BAlNP in R3m, (11-20)-oriented surface, slab thickness = 4.7 Å
functional: DFT (PBEsol)
ionization energy: 5.15 eV

MgZn3O4 in R3m, (11-20)-oriented surface, slab thickness = 8.1 Å
functional: HSEsol
ionization energy: 6.79 eV

MgHf2O5 in Cmcm, (010)-oriented surface, slab thickness = 10.3 Å
functional: HSEsol
ionization energy: 8.36 eV

Al4P2AsSb in R3m, (11-20)-oriented surface, slab thickness = 10.1 Å
functional: DFT (PBE)
ionization energy: 4.98 eV

Ruddlesden-Popper Ba2ZrO4 in I4/mmm, (001)-oriented surface, slab thickness = 13.4 Å
functional: HSE06@PBE
ionization energy: 5.00 eV

alpha-quartz BeF2 in P3121, (0001) surface, 8.8 Å film
functional: DFT-LDA
ionization energy: 9.22 eV

4H-cadmium(II) iodide, isolated sheet, 2-layer-thick film
functional: DFT-LDA
ionization energy: 6.31 eV

cubic lanthanum(III) hydride, (110)-oriented surface, slab thickness = 7.9 Å
functional: DFT-LDA
ionization energy: 3.13 eV

Cd2HgF6 in Immm, (100)-oriented surface, slab thickness = 3.8 Å
functional: DFT (PBEsol)
ionization energy: 7.78 eV

Sn2GeSeTe2 in P3m1, (11-20)-oriented surface, slab thickness = 6.4 Å
functional: TPSS
ionization energy: 4.75 eV

cadmium(II) chloride in R-3m, isolated sheet, 2-layer-thick film
functional: HSE06@PBE
ionization energy: 8.91 eV

CaCd2As2 in P-3m1, (11-20) surface, 8.9 Å film
functional: PBE+D3(BJ)
ionization energy: 4.26 eV

germanium, (001)-oriented surface, H-passivated thin film, t = 8.6 Å
functional: HSE06 hybrid DFT
ionization energy: 5.23 eV

SnGeBi4Se4Te4, isolated sheet
functional: DFT-LDA
remark: doubtful
ionization energy: 5.12 eV

zinc(II) oxide, (10-10)-oriented surface, slab thickness = 11.4 Å
functional: DFT (PBE)
ionization energy: 5.81 eV
measured: ionisation energy = 8 eV ((10-10) face)

indium gallium zinc oxide in R3m, (11-20)-oriented surface, slab thickness = 6.7 Å
functional: PBE+D3
ionization energy: 6.31 eV

SnSi2Ge3 in Pmn21, (100) surface, 8.2 Å film, hydrogen-capped
functional: HSE06@PBE
ionization energy: 4.97 eV

titania, (001)-oriented film, ~14 Å thick, outermost O replaced by Se
functional: SCAN
ionization energy: 6.96 eV

PdPtS2 in Pmm2, (110)-oriented surface, slab thickness = 12.1 Å
functional: DFT (PBEsol)
ionization energy: 5.45 eV

MoSeTe in R3m, isolated sheet, 3-layer-thick film
functional: DFT-LDA
remark: doubtful
ionization energy: 5.69 eV

KF in Fm-3m, (001) surface, 5.3 Å film
functional: HSE06@PBE
ionization energy: 7.77 eV
measured: KF (Fm-3m): ionisation energy = 10.44 eV (photoelectric threshold)

Bi2O2Te in I4/mmm, (101) surface, 7.6 Å film
functional: r2SCAN meta-GGA
ionization energy: 4.33 eV

InGaAsBi in R3m, (11-20)-oriented surface, slab thickness = 8.8 Å
functional: HSE06+D4
ionization energy: 4.71 eV

hexagonal zinc(II) sulfide, (10-10)-oriented surface, slab thickness = 6.6 Å
functional: DFT (PBEsol)
ionization energy: 5.97 eV
measured: ZnS (phase not stated): ionisation energy = 7.5 eV (photothreshold)